Calculated properties

Within r²SCAN, Pd₈Ga₆SnGe [R3] ((0001)-plane biaxial strain: +0.5%) is found to have a cell volume per atom of 15.4 Å³ per atom.

Within PET-OMat-S (machine-learned potential), EuHg [Pm3̄m] (starting from the CsCl-type structure) is found to have a cell volume per atom of 29.6 Å³ per atom. As measured, it has a volume of 29.21 Å³/atom (diffraction).

La4As2SbBi [P2/m] (-1.2% uniaxial strain along [100]) was studied in PBEsol, where its cell volume per atom equals 31.1 Å³ per atom.

Fe₂NiB [I4̄] (under uniaxial strain of +1.5% in the [100] direction) was studied in PBEsol, where its cell volume per atom equals 9.2 Å³ per atom.

Within TM, Ti4SnC2Se [P-6m2] (at 10 GPa) is found to have a cell volume per atom of 13.2 Å³ per atom.

Cu6MoO8 [Pm-3] (-1.2% uniaxial strain along [110]) was studied in r²SCAN, where its cell volume per atom equals 10.8 Å³ per atom.

In₃AsS₃ [P2₁/m] was studied in r²SCAN, where its cell volume per atom equals 23.2 Å³ per atom.

Nb₃BC₃ [Imm2] was studied in BEEF-vdW, where its cell volume per atom equals 10.6 Å³ per atom.

V₃Pd₂Pt [P4/mmm] (under uniaxial strain of +1.6% in the [110] direction) was studied in PET-OMat-S (machine-learned potential), where its cell volume per atom equals 14.3 Å³ per atom.

MnZn₂ [P4/mmm] was studied in LDA (remark: not the ground state), where its cell volume per atom equals 14.9 Å³ per atom.

Within PBEsol, Sc4PbAsTe2 [P2/m] is found to have a cell volume per atom of 23.6 Å³ per atom.

Within r²SCAN, Mg₃Sn₃S₂Te₄ [P4mm] is found to have a cell volume per atom of 27.3 Å³ per atom.

Within optB88-vdW, B₆As [R3̄m] is found to have a cell volume per atom of 9.3 Å³ per atom.

Within PBEsol, MnCo2Zn [R-3m] (remark: not the ground state; doubtful) is found to have a cell volume per atom of 11.1 Å³ per atom.

Within HSE06, CuAlSSe [C2] is found to have a cell volume per atom of 20.2 Å³ per atom.

Within HSE06+D3(BJ), C₃F₆ [P1̄] is found to have a cell volume per atom of 13.7 Å³ per atom.